| Crystal | Space group | Case | expt. | Theory | Average volume per atom [A^3/atom] |
|---|---|---|---|---|---|
| orthorhombic CuO3Sr2 | Immm | +1% (010) biaxial strain | unstrained CuO3Sr2 (Immm): volume = 14.54 Å³/atom (diffraction) | r2SCAN meta-GGA | 15 |
| rhombohedral NbO2Sr | R-3m | - | - | DFT (PBEsol) | 13 |
| tetragonal C4CdHgN4S4 | I-4 | - | - | OFR2 | 19 |
| rhombohedral Au2InSb2Sn | R3m | - | - | rev-vdW-DF2 | 27 |
| trigonal AsGa3Sb2 | P3m1 | at 8 gigapascals | - | HISS+SOC | 24 |
| AlInGaBSbAs3 | Pm | - | - | HSE06 hybrid DFT | 23 |
| Ba2IrAgC | P4/mmm | - | - | r2SCAN meta-GGA | 27 |
| V2AlC MAX phase | P63/mmc | +1.5% uniaxial strain along [1-100] | - | PET-MAD-S 1.6 (machine-learned potential) | 12 |
| Ti2GeSi | Pmma | - | - | r2SCAN+rVV10 | 17 |
| orthorhombic InScTe3 | Cmc21 | - | - | r2SCAN+rVV10 | 33 |
| Cr3Si-type Mo3Sn | - | -3% (001) biaxial strain | - | HISS | 15 |
| L12 GeMn3 | Pm-3m | - | - | r2SCAN meta-GGA | 14 |
| trigonal Ba3Bi2 | P-3m1 | - | - | DFT (PBEsol) | 45 |
| orthorhombic Ge2MoSi2Ta | Amm2 | - | - | HSE03 | 15 |
| orthorhombic Cd2MgTe4Zn | Pmm2 | - | - | vdW-DF-cx | 33 |
| trigonal ClSSb | P3m1 | - | - | HSE06+D3(BJ) | 25 |
| tetragonal AlGa2N3 | I-4m2 | at 2.5 gigapascals | - | PET-OMAD-S (machine-learned potential) | 11 |
| HfO2 | Pca21 | - | HfO2 (P21/c): volume = 11.53 Å³/atom (diffraction) | DFT (PBEsol) | 11 |
| rhombohedral AuO2Sc | R-3m | - | - | DFT (PBEsol) | 14 |
| rhombohedral SSc4 | R-3m | at 0.5 gigapascals | - | MS1 | 23 |
| monoclinic O6SrW2 | C2/m | -1.5% (001) biaxial strain | - | HISS+SOC | 14 |
| orthorhombic AsGaIn4Sb4 | Imm2 | at 1.5 gigapascals | - | r2SCAN meta-GGA | 32 |
| orthorhombic Ga3Pd | Cmcm | - | - | r2SCAN meta-GGA | 17 |
| tetragonal Ge2SiSn | P-4m2 | -1.5% (001) biaxial strain | - | PET-OMat-S (machine-learned potential) | 25 |